Simulation summary

formula  symmetry  system  functional  remark  calculated band gap [eV]  expt.
α-boron suboxide  -  -3% biaxial strain parallel to (0001)  DFT (PBEsol)  -  1.9  -
stishovite (SiO2)  P42/mnm  +2% uniaxial strain along [100], other dimensions held  PBE+D3  -  5.2  unstrained SiO2 (P42/mnm): optical gap = 8.75 eV (single crystal, 290 K, optical absorption threshold)
TiSi2C3  P3m1  +0.75% biaxial strain parallel to (0001)  WC  -  1.3  -
wurtzite ZnS  P63mc  -2% biaxial strain in the (0001) plane  DFT (PBEsol)  -  2.1  unstrained ZnS (2H, P63mc): band gap = 3.91 eV (2 K, gap at Gamma)
ScPb3Se4  Pm-3m  -  vdW-DF-cx  -  0.0  -
rock salt magnesium oxide  -  +4.5% shear, axes [110] and [001]  PBE0@PBE  -  7.0  unstrained MgO (Fm-3m): band gap = 7.7 eV (approximate)
B2NP  Amm2  uniaxially strained by -4.5% along [100], zero transverse strain  PBE+D3  -  0.0  -
Ag2H  P-3m1  -  DFT (PBE)  -  0.0  -
barium (Ba)  Im-3m  -  r2SCAN meta-GGA  -  0.0  band gap = 0 eV (a metal, no gap)
HfV3N4  P4/mmm  at the lattice parameters of HfTi3N4  DFT (PBE)  doubtful  0.0  -
TiAgAl2  P-6m2  -  DFT (PBEsol)  -  0.0  -
NiCuAl  I4mm  -  r2SCAN meta-GGA  -  0.0  -
cubic boron nitride  -  -1.5% biaxial strain parallel to (001)  HSE06@PBE  -  5.7  unstrained BN (zincblende, F-43m): band gap = 6.4 eV (300 K, indirect)
GeSi3  P-4m2  -  PBE0  -  1.7  -
Ti2PtAl  P3m1  at the lattice parameters of Ti2CuAl  r2SCAN meta-GGA  -  0.0  -
NaZnSb  P4/nmm  +2% biaxial strain in the (001) plane  DFT (PBE)  -  0.0  -
InAl2P2As  P3m1  -  DFT-LDA  -  0.7  -
PbSnTe2  R-3m  -  HSE06@PBE  -  0.5  -
alane (AlH3)  R-3c  under 6 GPa  revPBE  -  2.9  AlH3 (R-3c) at ambient pressure: optical gap = 3.72 eV (powder, UV-vis diffuse reflectance absorption edge)
GaInN2  P3m1  -  HSE06@PBE  -  1.2  In0.5Ga0.5N (alloy, wurtzite, P63mc): band gap = 1.75 eV (film, 295 K, optical absorption)
w-indium nitride  -  under 1.5 GPa  HSE06 hybrid DFT  -  0.8  InN (P63mc) at ambient pressure: band gap = 0.7 eV (photoluminescence)
wurtzite cadmium telluride  -  -  PBEsol+D3(BJ)  -  0.8  CdTe (P63mc): band gap = 1.47 eV (film, UV-Vis absorption)
IrAg  P-6m2  at the lattice parameters of IrCu  r2SCAN meta-GGA  -  0.0  -
lithium arsenide (Li3As)  Fm-3m  -  DFT (PBEsol)  -  1.2  -